SevenNet-l3i5 (machine-learned potential) gives F1 Li2 N1 (P-6m2) (at p = 5 GPa) (remark: doubtful: it relaxed to a cell whose proportions differ from the given one's by over 8%) a volume of 8.9 Å³/atom.
r2SCAN gives Cd1 Fe1 O6 Si2 (C2/c) a largest spin moment on one atom of 3.680 μB.
PBEsol predicts that Co1 Lu1 Mn1 (Imma) (remark: not the ground state) has a volume of 14.2 Å³/atom.
Stillinger-Weber (force field) predicts that Cd1 S1 Se2 Zn2 (Cm) (-0.5% [100] uniaxial strain) has a volume of 23.3 Å³/atom.
PBEsol gives As1 Cu1 F3 Li4 (P6/mmm) (+1.5% [0001] uniaxial strain) a lattice constant a of 5.147 Å, a lattice constant c of 4.991 Å, a density of 3.237 g/cm³, a mean distance to the nearest neighbour of 1.995 Å, a shortest distance from Li to its first shell of neighbours of 1.852 Å and a longest distance from Li to its first shell of neighbours of 1.852 Å.
r2SCAN predicts that Si4 Ta1 Ti3 (Pmmm) (at p = 4.5 GPa) has a longest distance from Ta to its first shell of neighbours of 2.861 Å and a change in volume of -2.986 %.
HSE06 gives Nb2 O10 Ta1 V1 (Pm) (-2.4% [010] uniaxial strain) a computed smallest direct gap of 3.229 eV.
PBE predicts that Al2 Au1 Co1 Ga2 (R-3m) has an energy of formation of -0.31 eV/atom.
r2SCAN gives Al1 As1 ((001) in-plane biaxial strain of -3%) a density of 3.827 g/cm³, a mean distance to the nearest neighbour of 2.432 Å, a shortest distance from Al to its first shell of neighbours of 2.432 Å, a longest distance from Al to its first shell of neighbours of 2.432 Å and a strain normal to the (001) plane of 2.772 %. Measurements on unstrained Al1 As1 (zincblende, F-43m) find a density of 3.76 g/cm³.
PET-OMat-S+D3(BJ) (machine-learned potential) predicts that tetragonal BaTiO3 (P4mm) has a volume of 13.1 Å³/atom. When BaTiO3 (P4mm) is measured, the volume is 12.86 Å³/atom (diffraction).
PBE gives Ag1 Cl2 Li1 (P4/mmm) an elastic constant C13 of 30.42 GPa, an elastic constant C33 of 51.75 GPa, an elastic constant C44 of 11.30 GPa, a Poisson's ratio (Hill average) of 0.367, a longitudinal speed of sound in a polycrystal of 3.712 km/s and a transverse speed of sound in a polycrystal of 1.700 km/s.
vdW-DF2 gives I1 P1 Ti1 (P3m1) (with the lattice vectors of ZrPI) (remark: without LO-TO splitting) a top optical phonon of 276 cm-1.
mBJ gives Al1 Ga1 In1 N3 (P3m1) (remark: doubtful) a hole mass (harmonic mean over directions) of 0.649 m_e.
MACE-MPA-0 (machine-learned potential) predicts that ordered RuGe0.25Si0.75 (R3) has a lowest optical phonon at the zone centre (negative if imaginary) of 119.0 cm⁻¹.
r2SCAN gives Ge1 O8 Si2 Ti1 (P3m1) (remark: doubtful) a mean electron mass of 4.88 m_e.
PBEsol predicts that Ag1 Ge1 N4 Sc2 (P-6m2) (strained +0.75% in shear between [0001] and [11-20]) has a mean distance to the nearest neighbour of 2.032 Å, a shortest distance from Ag to its first shell of neighbours of 2.073 Å and a longest distance from Ag to its first shell of neighbours of 2.073 Å.
WC gives Mo1 N4 Nb3 (Pmm2) (+4.5% [010] uniaxial strain) a density of states within about 0.2 eV of the Fermi level of 0.315 states/eV per atom.
PBE predicts that As2 Ni1 Tb2 (P63/mmc) has an energy of formation of -1.25 eV/atom.
mBJ gives pyrophanite (MnTiO3) (R-3) a largest spin moment on one atom of 4.454 μB. In experiments on it, the ordered moment is 4.6 μB (for Mn, neutron diffraction).
PBE+D3(BJ) gives S5 Se1 W3 (Cm) a volume of 17.8 Å³/atom.
PBEsol predicts that MgHg2ZnTe4 (Pmm2) has a bulk modulus of 42 GPa.
PBE gives Ge4 Ni1 Pd1 Pt2 (Pm) (-4.5% [001] uniaxial strain) a density of states within about 0.2 eV of the Fermi level of 0.281 states/eV per atom, an energy relative to the unstrained cell of 11.69 meV/atom and a uniaxial stress, positive in tension of -5.023 GPa.
LDA gives ordered Sn0.5Ge0.5 (P3m1) ((0001) in-plane biaxial strain of -1%) a computed band gap of 0.00 eV.
optB88-vdW gives Ba2LaNbO6 (Fm-3m) a computed band gap of 3.13 eV.